Simulation summary

crystal & space group & system & method & remark & result & experiment \\
\hline
InGaSb2 & P3m1 & - & GGA-PBE & - & V/N 33.1 Å³/atom & - \\
HfTeSe & P3m1 & - & LDA & doubtful: it includes the strain energy of another functional's geometry & formation energy per atom -1.06 eV/atom & - \\
Mo2Se3Te & Pmm2 & - & MACE-MPA-0+D3(BJ) (machine-learned potential) & - & V/N 21.4 Å³/atom & - \\
cupric oxide & P42/mmc, No. 131 & +2.4% uniaxial strain along [001] & GGA-PBE & - & V/N 11.3 Å³/atom & unstrained CuO (C2/c): volume = 10.11 Å³/atom (diffraction) \\